Q: What does mBEEF give for BF2 in P21/c, no. 14 (at 0.5 GPa)?
A: The calculated band-gap energy is 5.49 eV.

Task: estimate the MACE-MPA-0 (machine-learned potential) result for ordered Sc2Te0.25Se0.75 in I4mm, no. 107.
Answer: lowest zone-centre optic mode frequency (negative when imaginary) -29.26 cm^-1

Q: What does DFT (PBEsol) give for Ruddlesden-Popper ZrBa2O4 (+1% uniaxial strain along [001])?
A: The E_onset (α = 10 μm⁻¹) is 4.163 eV, the reflectance at 589 nm is 14.98 %, the refractive index at 589 nm is 2.263, the extinction coefficient κ (λ = 589 nm) is 0.000, the refractive index at 193 nm is 2.152 and the extinction coefficient κ (λ = 193 nm) is 1.118.

In the lab, unstrained ZnO (P63mc) shows a band gap of 3.2 eV (300 K).
Task: estimate the PBEsol+D3(BJ) result for wurtzite ZnO in P63mc, no. 186 (+2.4% biaxial strain in the (10-10) plane).
Answer: calculated minimum direct energy gap 0.551 eV

Q: What does HSE06 hybrid DFT give for Ta3ZrMg5 in C2/c, no. 15 (remark: doubtful: it includes the strain energy of another functional's geometry)?
A: The ΔHf is 0.13 eV atom⁻¹.

Q: What does MS0 give for Ba2CoCuN in P4/mmm?
A: The ΔHf is -0.17 eV atom⁻¹.

Task: estimate the r2SCAN meta-GGA result for Cr2TaNbC4 in R3m (R3m order with 30% unlike pairs).
Answer: magnetization M 0.55 Bohr magnetons per atom

Q: What does DFT (PBEsol) give for Pt3IrZr2Si4 in P-4m2, no. 115?
A: The atomic volume is 15.8 A^3/atom.

As measured, AuNb3 (Pm-3n) has a volume of 17.73 Å³/atom (diffraction).
Q: What does r2SCAN-L give for A15 AuNb3?
A: The atomic volume is 17.9 A^3/atom.

Q: What does HSE06 hybrid DFT give for NbPt2Ni in I4/mmm?
A: The DOS near EF (about ±0.2 eV) is 0.332 states/eV per atom, the average Fermi velocity is 6.344 10⁵ m/s, the shear modulus (VRH average) is 119.6 GPa, the Young's modulus (Voigt–Reuss–Hill average) is 312.6 GPa, the elastic constant C11 is 368.5 GPa and the elastic constant C12 is 225.2 GPa.

Q: What does r2SCAN meta-GGA give for Co2OS in I-42d (remark: not the ground state; doubtful)?
A: The ΔHf is -0.47 eV atom⁻¹.

Q: What does r2SCAN meta-GGA give for BiGaZn2O6 in R3, no. 146?
A: The ΔHf is -1.49 eV atom⁻¹.

Task: estimate the rMGGAC result for MoCs2I3Br3 in P-3m1, no. 164.
Answer: magnetization M 0.22 Bohr magnetons per atom

Task: estimate the r2SCAN meta-GGA result for Ni4Zr2HfGe4 in Immm, no. 71 (-0.5% uniaxial strain along [100]).
Answer: DOS near EF (about ±0.4 eV) 0.405 states/eV per atom, elastic strain energy 0.262 meV atom⁻¹ and tension-positive uniaxial stress -1.150 GPa

Task: estimate the r2SCAN meta-GGA result for ordered NiGe0.5Si0.5 in Pmc21, no. 26.
Answer: unit-cell parameter a 3.377 Å, lattice parameter b 5.707 Å, unit-cell edge length c 5.229 Å, density 7.188 g/cm^3 and nearest-neighbor distance averaged over all atoms 2.292 Å

Q: What does r2SCAN+SOC give for Ca3Cd2As4 in C2/m?
A: The calculated band-gap energy is 0.00 eV.

Q: What does DFT (PBEsol) give for FeSr2O4 in I4/mmm, no. 139 (spins 90° spiral)?
A: The magnetization M is 0.00 Bohr magnetons per atom.

Experiment gives unstrained TiSe2 (P-3m1) a volume of 21.80 Å³/atom (diffraction).
Task: estimate the vdW-DF result for 1T-TiSe2 in P-3m1 (-0.75% uniaxial strain along [1-100]).
Answer: atomic volume 24.4 A^3/atom

Task: estimate the PET-OMat-S (machine-learned potential) result for Co2NiCu in P21/m.
Answer: atomic volume 11.1 A^3/atom

Task: estimate the DFT (PBEsol) result for FeSc3S6 in R-3, no. 148.
Answer: transverse elastic wave velocity in the polycrystal 2.739 km s⁻¹ and ΘD (elastic) 344.3 K

Task: estimate the PBEsol+DMFT result for RuKO3 in P21/c, no. 14 (+0.5% biaxial strain in the (001) plane).
Answer: maximum PM-phase persistent d-shell moment 0.684 μB and highest instantaneous on-site magnetic moment of the d electrons 1.569 μB

Task: estimate the HSE06 hybrid DFT result for GaCu2AgS4 in Pmn21, no. 31 (-3% uniaxial strain along [001]).
Answer: calculated band-gap energy 0.00 eV

Task: estimate the DFT-LDA result for MnAl6 in Cmcm (-2.25% uniaxial strain along [001]).
Answer: DOS near EF (about ±0.4 eV) 0.344 states/eV per atom

Q: What does revM06 give for H4NiO2I2 in Pmna, no. 53 (at 2.5 GPa)?
A: The E_onset (α = 10 μm⁻¹) is 5.564 eV, the reflectance at 589 nm is 9.472 %, the refractive index at 589 nm is 1.889, the extinction coefficient κ (λ = 589 nm) is 0.000 and the extinction coefficient κ (λ = 193 nm) is 0.760.

Task: estimate the HSE06 hybrid DFT result for BaCdAsF in P4/nmm (+1.5% uniaxial strain along [001], other dimensions held).
Answer: electron effective mass m* 0.25 mₑ

Task: estimate the HSE06+BSE result for C8H12N4 in P-1 (+2.4% uniaxial strain along [001]).
Answer: ground-state direct-exciton binding energy 3.691 eV

Q: What does r2SCAN meta-GGA give for GaAuTi in P-6m2, no. 187?
A: The ΔHf is -0.47 eV atom⁻¹.

Task: estimate the DFT (PBEsol) result for GaN4 in C2/m.
Answer: ΔHf 0.44 eV atom⁻¹

Task: estimate the TM result for Sr4Bi2S in I4/mmm.
Answer: hole effective mass mh* harmonically averaged over directions 0.186 mₑ

Task: estimate the MACE-MPA-0 (machine-learned potential) result for Rh2MnSeO8 in P2/m, no. 10 (remark: doubtful).
Answer: K0 137 GPa

Task: estimate the AM05 result for YbPt in Pm-3m (+1.2% biaxial strain in the (111) plane) (remark: doubtful: the average over energy may be far from the value at the Fermi level itself, and can even change the other way).
Answer: DOS near EF (about ±0.2 eV) 9.894 states/eV per atom

Task: estimate the HSE06 hybrid DFT result for Ta2WVSe8 in P3m1.
Answer: maximum spin magnetic moment on a single atom 1.341 μB